| compound | symmetry | system | method | remark | result | observed |
|---|---|---|---|---|---|---|
| Na$_2$In$_2$OSe$_3$ | C2, #5 | - | PBEsol | - | bulk modulus B 27 GPa | - |
| SiSeSF$_5$ | Cm, #8 | - | HSE06+D3(BJ) | - | DOS within ~0.4 eV of E$_F$ 0.077 states/eV per atom; max. Γ phonon freq. (computed cell) 831.6 cm^-1 | - |
| ZrMn$_2$ | I4/mmm, #139 | - | r2SCAN | without LO-TO splitting | highest phonon wavenumber at q = 0 (without LO–TO splitting) 321 cm^-1 | - |
| RaSnO$_3$ | Pm-3m, #221 | - | LDA | doubtful | directionally averaged hole effective mass (harmonic mean) 1.018 m₀ | - |
| RaSrBr$_4$ | R-3m, #166 | - | PET-MAD-S 1.6 (machine-learned potential) | - | volume per atom 37.5 Å³/atom | - |
| TaNi | P4/mmm, #123 | on the lattice of TaPt | SevenNet-l3i5 (machine-learned potential) | without LO-TO splitting | highest phonon wavenumber at q = 0 (without LO–TO splitting) 102 cm^-1 | - |
| Sr$_3$Sc$_2$O$_6$ | I4/mmm, #139 | - | MS-B86bl | doubtful: it includes the strain energy of another functional's geometry | formation energy -3.00 eV per atom | - |
| ordered Cd$_{0.4}$Zn$_{0.6}$O | Cm, #8 | +2.4% uniaxial strain along [100] | r2SCAN | - | strain energy 2.826 meV per atom; σ$_{uniaxial}$ (tensile > 0) 2.878 GPa | - |
| BaSrCu2Cr2As4 | C222 | - | PBEsol | - | net magnetic moment μ 0.59 μ_B/atom | - |
| TiMoN$_2$ | I4$_1$/amd, #141 | - | WC | - | DOS within ~0.2 eV of E$_F$ 0.608 states/eV per atom | - |
| NaClF$_2$ | R-3m, #166 | - | HSE06 | - | calculated direct band gap 4.285 eV | - |
| ordered LaAl$_{0.5}$Ga$_{0.5}$ | Amm2, #38 | - | PBEsol | - | lowest zone-centre optic mode frequency (negative when imaginary) 70.07 cm^-1 | - |
| Sb$_2$CrO$_2$Te$_3$ | I4/mmm, #139 | on the lattice of Sb2CrO2Se3 | SevenNet-0 (machine-learned potential) | without LO-TO splitting | highest phonon wavenumber at q = 0 (without LO–TO splitting) 400 cm^-1 | - |
| Sb2O3 | P21/c | - | PET-OMat-S+D3(BJ) (machine-learned potential) | without LO-TO splitting | highest phonon wavenumber at q = 0 (without LO–TO splitting) 605 cm^-1 | Sb2O3 (Pccn): highest zone-centre phonon 683 cm⁻¹ (by Raman scattering) |
| Cd$_2$HgZnSTe$_3$ | Amm2, #38 | - | LDA | - | formation energy -0.34 eV per atom | - |
| Sc2S3 | R-3c | +1.6% biaxial strain in the (11-20) plane, other dimensions held | HSE06 | - | calculated direct band gap 2.829 eV | unstrained Sc2S3 (Fddd): band gap 2.8 eV |
| PtAg3 | Pm-3m | +2% biaxial strain in the (111) plane | EAM (force field) | without LO-TO splitting | highest phonon wavenumber at q = 0 (without LO–TO splitting) 189 cm^-1 | - |
| TiMo5Ge2 | P-4m2 | - | PBEsol | - | lowest zone-centre optic mode frequency (negative when imaginary) 146.3 cm^-1; e-ph resistivity at 300 K (I ∥ ab) 23.32 uOhm cm; phonon contribution to the c-axis resistivity at 300 K 32.88 uOhm cm; electron-phonon coupling parameter 0.438; average distance an electron travels between collisions at 300 K 5.304 nm | - |
| La4Ir4NiPd | C2/m | - | PBEsol | - | volume per atom 20.8 Å³/atom | - |
| AgGa$_2$AsSe$_2$ | I-4m2, #119 | - | vdW-DF-C09 | without LO-TO splitting | highest phonon wavenumber at q = 0 (without LO–TO splitting) 270 cm^-1 | - |
| Ti$_2$AuB$_2$ | Cmmm, #65 | - | MS0 | doubtful: it includes the strain energy of another functional's geometry | formation energy -0.79 eV per atom | - |
| BaCaOS | P6$_3$mc, #186 | - | r²SCAN+D3(BJ)-ATM | - | calculated VBM–CBM gap 3.82 eV | - |
| TaIrAl | I4mm, #107 | - | HSE03 | - | DOS within ~0.2 eV of E$_F$ 0.484 states/eV per atom; avg. Fermi velocity v$_F$ 4.927 10⁵ m/s | - |
| Pt4Pd3Al | I4/mmm | - | BEEF-vdW | - | DOS within ~0.2 eV of E$_F$ 1.160 states/eV per atom | - |
| CaPtGeSi2 | I4mm | - | SCAN | - | calculated VBM–CBM gap 0.00 eV | - |
| SrC$_2$ | C2/m, #12 | - | HSEsol | - | calculated direct band gap 3.891 eV | - |
| ZrSnSi2CGe3 | Cm | - | HISS | - | volume per atom 19.9 Å³/atom | - |
| La$_6$IrO$_{12}$ | R-3, #148 | - | PBEsol | - | max. atomic spin moment m$_s$ 1.131 μ_B | - |
| Nb$_4$Co$_4$Ga$_2$BiSb | I-4, #82 | - | HSE06 | - | volume per atom 16.4 Å³/atom | - |
| K$_2$AuLiS$_2$ | C2/m, #12 | - | r²SCAN+D3(BJ) | without LO-TO splitting | highest phonon wavenumber at q = 0 (without LO–TO splitting) 610 cm^-1 | - |
| 1T-NbTe$_2$ | P-3m1, #164 | - | HSE06+D3(BJ) | without LO-TO splitting | highest phonon wavenumber at q = 0 (without LO–TO splitting) 283 cm^-1 | NbTe2 (monoclinic distorted 1T, C2/m): highest zone-centre phonon 254.1 cm⁻¹ (Raman spectroscopy) |
| ZnSiO$_3$ | P-1, #2 | - | HISS | - | lowest zone-centre optic mode frequency (negative when imaginary) 84.87 cm^-1 | - |